Formula; Space group; Case; Functional; Remark; Result; observed
rhombohedral ordered Sn₀.₂₅Ge₀.₇₅S₀.₂₅Se₀.₇₅; R3m; neutral V_Se defect (site 2 of 3), calculated in a cell of 32 atoms; hybrid DFT (HSE06); -; "theoretical largest gap near E_F 0.483 eV; theoretical energy gap between occupied and unoccupied states 0.000 eV"; -
GeSiO4; Cc; neutral Si-on-Ge antisite (site 1 of 2), 24-atom cell; DFT-PBEsol; -; "theoretical largest gap near E_F 4.251 eV; theoretical energy gap between occupied and unoccupied states 4.251 eV"; -
rhombohedral MgPbSeTe; R3m; neutral Se_Pb defect, calculated in a cell of 28 atoms; hybrid DFT (HSE06); -; "theoretical largest gap near E_F 1.171 eV; theoretical energy gap between occupied and unoccupied states 1.171 eV"; -
Ge5SiN8; F-43m; Ga substituting for Ge (4-fold site), 1 in 10; HSE06+D3(BJ); -; "theoretical largest gap near E_F 2.790 eV; theoretical energy gap between occupied and unoccupied states 0.000 eV; total spin moment per cell 1 μ_B; highest spin magnetic moment among all atomic sites 0.116 μ_B"; -
rutile TiO₂; -; -; B3LYP; -; "theoretical largest gap near E_F 3.601 eV; theoretical energy gap between occupied and unoccupied states 3.601 eV"; band gap = 3.0 eV (rutile, direct)
Hf3ZrO8; Amm2; -; PW91; -; "theoretical largest gap near E_F 4.388 eV; theoretical energy gap between occupied and unoccupied states 4.388 eV"; -
trigonal LaYO₃; P3̄m1; Cl_O defect (next to 4 Y), 1 of 18 replaced; DFT-PBE; -; "theoretical largest gap near E_F 3.577 eV; theoretical energy gap between occupied and unoccupied states 0.000 eV"; -
trigonal Sn₃SSe₅; P31m; -; HSE06@PBE; -; "theoretical largest gap near E_F 1.374 eV; theoretical energy gap between occupied and unoccupied states 1.374 eV"; Sn3SSe5 (alloy, P-3m1): optical gap = 1.41 eV (300 K, piezoreflectance)
monoclinic SnPtS₄; P2/m; -; PBE0@PBE; -; "theoretical largest gap near E_F 1.974 eV; theoretical energy gap between occupied and unoccupied states 1.974 eV"; -
trigonal MgCd₃Zn₂O₆; P3m1; -; HSE06@PBE; -; "theoretical largest gap near E_F 1.427 eV; theoretical energy gap between occupied and unoccupied states 1.427 eV"; -
rhombohedral AgCrSe₂; R3m; Cu_Ag defect, 1 of 7 replaced; DFT (r2SCAN); -; "theoretical largest gap near E_F 0.423 eV; theoretical energy gap between occupied and unoccupied states 0.423 eV"; undoped AgCrSe2 (ordered layered phase, R3m): band gap = 0.5 eV (single crystal, optical conductivity from reflectivity)
rhombohedral LiNO₃; R3̄c; neutral V_Li defect, calculated in a cell of 40 atoms; PBEsol+D3; -; "theoretical largest gap near E_F 2.972 eV; theoretical energy gap between occupied and unoccupied states 0.000 eV"; -
MnRh2O4; I41/amd; Fe substituting for Mn, 1 in 4; DFT-PBEsol; doubtful; "theoretical largest gap near E_F 0.471 eV; theoretical energy gap between occupied and unoccupied states 0.000 eV"; -
chalcopyrite LiInTe₂; I4̄2d; neutral Liᵢ defect, calculated in a cell of 32 atoms; DFT (LDA); -; "theoretical largest gap near E_F 1.076 eV; theoretical energy gap between occupied and unoccupied states 0.000 eV"; undoped LiInTe2 (chalcopyrite, I-42d): band gap = 1.46 eV
tetragonal Ag₃AsSe₄; I4̄2m; -; DFT-PBE; -; "theoretical largest gap near E_F 0.586 eV; theoretical energy gap between occupied and unoccupied states 0.000 eV"; -
VCoSi; F-43m; -; optB86b-vdW; -; "theoretical largest gap near E_F 0.556 eV; theoretical energy gap between occupied and unoccupied states 0.556 eV"; -